Compound & Symmetry & Case & Method & Remark & Result & observed \\
\hline
(201) N$_5$Zr$_4$ surface & C2/m, #12 & - & DFT-r2SCAN & on (201), C next to Zr, H to N & energy of CH4's fragments side by side in r2SCAN 0.44 eV & - \\
Na4W5S20 & P1 & - & DFT-HSE06 & - & theoretical least direct gap 2.28 eV; theoretical band gap with spin-orbit coupling 2.11 eV & - \\
Fe$_2$Gd$_2$I & P6$_3$/mmc, #194 & - & DFT-r2SCAN & - & bulk modulus 35 GPa & - \\
BrLiO$_2$Te & P2$_1$/m, #11 & - & r²SCAN+rVV10 & - & shear modulus 19 GPa; Young's modulus 49 GPa & - \\
MgPdSn & F-43m & (110) surface & DFT-r2SCAN & - & work function 4.2 eV & - \\
Bi$_2$Te$_3$ & C2/m, #12 & - & r²SCAN+D4 & - & shear modulus 12 GPa; Young's modulus 30 GPa & Bi2Te3 (R-3m): shear modulus 18 GPa (polycrystal, 300 K, resonant ultrasound), Young's modulus 32 GPa \\
GaIn$_2$N$_3$ & Cmc2$_1$, #36 & - & a fit to the RPA's screening (on r²SCAN's bands) & - & inverse range of the screening 1.33 Å⁻¹ & - \\
Bi$_2$O$_9$W$_2$ & Pbcn, #60 & - & DFT-r2SCAN & - & bulk modulus 68 GPa & - \\